Simulation summary

alpha-CsPbI3
functional: SCAN
remark: doubtful: it includes the strain energy of another functional's geometry
E_form: -1.26 eV per atom
measured: CsPbI3 (Pnma): formation enthalpy = -538.9 kJ/mol (solution calorimetry in DMSO)

24R-SiC (No. 160), +3.6% shear strain between [0001] and [1-100]
functional: MEAM (force field)
energy relative to the unstrained structure: 4.831 meV per atom
shear component of the stress tensor: 4.196 GPa

Co2NiPtGe2Si2 (No. 99)
functional: MACE-MPA-0 (machine-learned potential)
atomic volume: 13.1 Å³/atom

ScInN2 (Fd-3m)
functional: DFT (PBE)
ε_∞ (isotropic average): 9.335
orientationally averaged refractive index in the long-wavelength limit: 3.055
refractive index difference n_e − n_o: 0.000

rutile (TiO2), +0.5% biaxial strain in the (001) plane
functional: Buckingham (force field)
atomic volume: 10.2 Å³/atom
measured: unstrained TiO2 (P42/mnm): volume = 10.41 Å³/atom (diffraction)

LiMg2Tl (No. 225)
functional: DFT (PBE)
density of electronic states g(E) within roughly 0.2 eV on either side of the Fermi level: 0.322 states/eV per atom
Fermi-surface average of v_F: 7.633 10⁵ m/s

Al2TeSe (P3m1)
functional: r2SCAN+D3(BJ)
hole effective mass (harmonic mean over directions): 0.437 mₑ
VRH shear modulus G: 16.65 GPa
Hill Young's modulus E_H: 41.51 GPa
single-crystal elastic constant C11: 87.15 GPa
single-crystal elastic constant C12: 23.29 GPa

NbTe4 (No. 124)
functional: PET-OMat-S (machine-learned potential)
VRH shear modulus G: 12.61 GPa
Hill Young's modulus E_H: 32.30 GPa
single-crystal elastic constant C11: 45.99 GPa
single-crystal elastic constant C12: 9.91 GPa
single-crystal elastic constant C13: 17.68 GPa
single-crystal elastic constant C33: 38.40 GPa

Ge3SnO8 (C2/m)
functional: r2SCAN meta-GGA
electron effective mass m*: 0.24 mₑ

ordered Si0.125Ge0.875 (No. 156), -4.5% uniaxial strain along [0001]
functional: Tersoff (force field)
lowest q = 0 optical phonon frequency ν_opt (minus sign if imaginary): 68.93 1/cm

Ge2HfN4 (No. 6)
functional: PET-OMat-S (machine-learned potential)
atomic volume: 14.2 Å³/atom

NiGe2 (No. 64), -2% biaxial strain in the (001) plane
functional: DFT (PBEsol)
remark: doubtful
energy relative to the unstrained structure: 9.476 meV per atom

MoVS2Se2 (P-6m2), +0.75% biaxial strain in the (0001) plane
functional: PBE+D3(BJ)
total magnetic moment per atom: 0.12 μB per atom

KSe4Cl (No. 216), at 4.5 GPa
functional: DFT (PBE)
density of electronic states g(E) within roughly 0.2 eV on either side of the Fermi level: 1.038 states/eV per atom

CuGaS2 (P3m1)
functional: PET-MAD-S 1.6 (machine-learned potential)
lowest q = 0 optical phonon frequency ν_opt (minus sign if imaginary): 67.08 1/cm

tetragonal BaTiO3, at 8 GPa
functional: PBEsol+U
remark: doubtful
lowest q = 0 optical phonon frequency ν_opt (minus sign if imaginary): 189.9 1/cm